Calculated properties

| compound | space group | case | observed | method | remark | result |
|---|---|---|---|---|---|---|
| trigonal ordered Ti$_{1.5}$Hf$_{1.5}$C$_{2}$Si | P3m1 | - | - | LDA | - | density of electronic states g(E) within roughly 0.4 eV on either side of the Fermi level 0.285 states/eV per atom |
| chalcopyrite AISe | I$\bar{4}$2d | - | - | r²SCAN+D3(BJ) | - | G$_{Hill}$ 12.73 GPa; Young's modulus E in the Hill approximation 35.40 GPa; elastic modulus C$_{11}$ 64.51 GPa; elastic modulus C$_{12}$ 48.81 GPa; elastic modulus C$_{13}$ 48.67 GPa |
| rhombohedral Mn$_{3}$LuB$_{4}$O$_{12}$ | R32 | - | - | PBE+U | - | V/N 10.3 Å^3/atom |
| Mg2GeSiN4 | Pc | at 2.5 GPa | - | PBEsol | - | distance from Mg to its farthest first-shell neighbor 2.100 Å; volume strain ε$_{V}$ -1.452 % |
| orthorhombic ordered Sr$_{0.5}$Ca$_{0.5}$CO$_{3}$ | Pmc2$_{1}$ | - | - | PBEsol | - | electron effective mass 1.04 m0 |
| K4BeP2 | R-3m | - | volume = 32.36 Å³/atom (diffraction) | PET-OMat-S (machine-learned potential) | - | V/N 32.7 Å^3/atom |
| monoclinic Mo$_{3}$VTe$_{2}$S$_{6}$ | Pm | +1.6% [100] uniaxial strain, lateral dimensions fixed | - | rVV10 | - | calculated bandgap energy 0.00 eV |
| moly disulfide | - | two-dimensional crystal, ε$_{biax}$ = +2.4% in plane | - | PBEsol | - | calculated smallest valence-to-conduction band gap at the same k-point 1.528 eV |
| rhombohedral InGaO$_{3}$ | R3c | -1.5% isotropic strain within the (0001) plane | unstrained InGaO3 (P63/mmc): volume = 11.42 Å³/atom (diffraction) | PBE | - | V/N 11.3 Å^3/atom |
| gallium monotelluride | - | two-dimensional crystal, uniaxial strain of +3% in the sheet plane, transverse to the shortest primitive vector | - | r²SCAN | - | EA 3.85 eV |
| trigonal GeMo$_{3}$C$_{3}$Sn | P3m1 | - | - | PBE | - | formation enthalpy 0.54 eV atom⁻¹ |
| ilmenite-type lithium metaniobate | R$\bar{3}$ | under an applied pressure of 8 GPa | LiNbO3 (R3c) at ambient pressure: smallest direct gap = 3.9 eV (single crystal, 298 K, direct transition) | PBEsol | - | calculated smallest valence-to-conduction band gap at the same k-point 3.928 eV |
| CuPt-ordered GaP$_{0.5}$As$_{0.5}$ | R3m | +0.75% isotropic strain within the (0001) plane | - | GFN1-xTB (tight binding) | - | softest optical mode frequency at q = 0 (negative if unstable) 59.16 cm-1 |
| InAlP2 | P-4m2 | - | - | PBE | - | V/N 23.4 Å^3/atom |
| AgLi2N | #123 | - | - | SevenNet-0 (machine-learned potential) | - | V/N 16.7 Å^3/atom |
| monoclinic Pt$_{4}$Ni$_{4}$Ge$_{3}$Ti$_{5}$ | Pm | - | - | RPBE | - | calculated bandgap energy 0.00 eV |
| zircon-type yttrium orthoarsenate | - | uniaxial [100] strain of -0.8% | - | PBE | - | softest optical mode frequency at q = 0 (negative if unstable) 93.23 cm-1; one-third of the trace of the high-frequency dielectric tensor 3.601; orientationally averaged refractive index in the long-wavelength limit 1.898 |
| tetragonal YSr$_{2}$SbO$_{6}$ | I4/m | - | - | PBE | - | calculated density 5.532 g/cm3; average distance from each atom to its closest neighbor 2.157 Å; unit-cell parameter a 5.855 Å; lattice parameter c 8.438 Å; mean bond length between the Y site and its 6 nearest neighbours 2.228 Å |
| Ruddlesden-Popper Sr2ZrO4 | I4/mmm | at 8 GPa | - | PBEsol | doubtful | harmonic mean of the directional hole effective masses 1.462 m0 |
| PtSnS$_{3}$Se | - | two-dimensional crystal | - | PBE0@PBE | doubtful | EA 4.48 eV |
| tetragonal perovskite barium metatitanate | - | -1.2% isotropic strain within the (110) plane | - | PBE | - | ε$_{⊥}$ (normal to the (110) plane) 0.598 % |
| trigonal ordered Nb$_{0.5}$Ta$_{0.5}$N | P$\bar{3}$m1 | with the lattice vectors of HfTaN$_{2}$ | - | PBE | - | average band velocity magnitude at E$_{F}$ 3.745 10⁵ m/s |
| orthorhombic VHfN$_{2}$ | Pmmn | - | - | vdW-DF-C09 | - | density of electronic states g(E) within roughly 0.2 eV on either side of the Fermi level 0.463 states/eV per atom |
| monoclinic ZnPb$_{3}$O$_{4}$ | Cm | - | - | rev-vdW-DF2 | - | mean bond length between the Pb site and its 4 nearest neighbours 2.326 Å |
| tetragonal CuAu | P4/mmm | with the lattice vectors of NiCu | - | PBEsol | - | resistivity–mean free path product in the basal plane 8.564 10⁻¹⁶ Ω m²; ρλ along the c-axis 6.714 10⁻¹⁶ Ω m² |
| CdZnGa4O8 | F-43m | - | - | MACE-MPA-0 (machine-learned potential) | without LO-TO splitting | ω$_{max}$(Γ) 701 cm-1 |
| monoclinic ordered MnS$_{0.5}$Se$_{0.5}$ | C2/m | - | - | PBEsol | - | shortest center-to-vertex distance in the S coordination polyhedron 2.509 Å; distance from S to its farthest first-shell neighbor 2.544 Å |
| trigonal Al$_{2}$ScYO$_{6}$ | P$\bar{3}$m1 | - | - | r²SCAN | - | V/N 11.1 Å^3/atom |
| hexagonal InAu$_{2}$ | P6$_{3}$/mmc | - | - | PBEsol | - | V/N 18.6 Å^3/atom |
| tetragonal ordered Cd$_{2}$Sn$_{0.5}$Si$_{0.5}$O$_{4}$ | I$\bar{4}$ | uniaxial [001] strain of +1.5% | - | r²SCAN | - | calculated bandgap energy 1.50 eV |
| SiGe | P-3m1 | on the lattice of SiSn | - | GFN1-xTB (tight binding) | - | G$_{Hill}$ 28.71 GPa; Young's modulus E in the Hill approximation 70.79 GPa; elastic modulus C$_{11}$ 96.89 GPa; elastic modulus C$_{12}$ 29.06 GPa; elastic modulus C$_{13}$ 21.32 GPa; elastic modulus C$_{33}$ 67.79 GPa |
| rhombohedral HfSnGe$_{2}$ | R3m | - | - | PBEsol | - | density of electronic states g(E) within roughly 0.2 eV on either side of the Fermi level 0.181 states/eV per atom; average band velocity magnitude at E$_{F}$ 2.829 10⁵ m/s |